| formula | symmetry | system | experimental value | method | remark | highest phonon wavenumber at q = 0 (without LO–TO splitting) [1/cm] |
|---|---|---|---|---|---|---|
| Ge3Si | R3m | +2.4% biaxial strain in the (11-20) plane, other dimensions held | - | DFT (PBEsol) | without LO-TO splitting | 374 |
| LaRu2Ge2 | I4/mmm | +2% biaxial strain in (110), no Poisson relaxation | - | MACE-MPA-0 (machine-learned potential) | without LO-TO splitting | 246 |
| BaMnPBi | I4/mmm | - | - | PET-OMat-S (machine-learned potential) | without LO-TO splitting | 290 |
| Cd3Se2Te | P3m1 | +3% biaxial strain in the (0001) plane, other dimensions held | - | DFT-LDA | without LO-TO splitting | 184 |
| Co2Pd | P-3m1 | -2% biaxial strain in the (0001) plane | - | DFT (PBEsol) | without LO-TO splitting | 298 |
| CSiO4 | F-43m | - | - | DFT (PBE) | without LO-TO splitting | 1274 |
| Cd2AsCl | P3m1 | (0001) in-plane biaxial strain of +1.2% | - | PET-OMAD-S+D3(BJ) (machine-learned potential) | doubtful: it relaxed to a cell whose proportions differ from the given one's by over 8%; without LO-TO splitting | 213 |
| MgTi | R-3m | - | - | DFT (r2SCAN) | without LO-TO splitting | 275 |
| CoCl2 | - | two-dimensional crystal, +2.4% in-plane biaxial strain | - | DFT (r2SCAN) | without LO-TO splitting | 252 |
| SiC | P-6m2 | uniaxially strained by -2% along [1-100] | unstrained SiC (3C (zinc blende), F-43m): highest zone-centre phonon 797.5 cm⁻¹ (292 K, FTIR reflectance) | GFN1-xTB (tight binding) | without LO-TO splitting | 920 |
| Tl2SiF6 | Fm-3m | (111) in-plane biaxial strain of -1% | unstrained Tl2SiF6 (Fm-3m): highest zone-centre phonon 690 cm⁻¹ (powder, ATR infrared spectroscopy) | DFT (PBEsol) | without LO-TO splitting | 701 |
| ScLuAl2O6 | P-3m1 | - | - | MACE-MPA-0 (machine-learned potential) | without LO-TO splitting | 775 |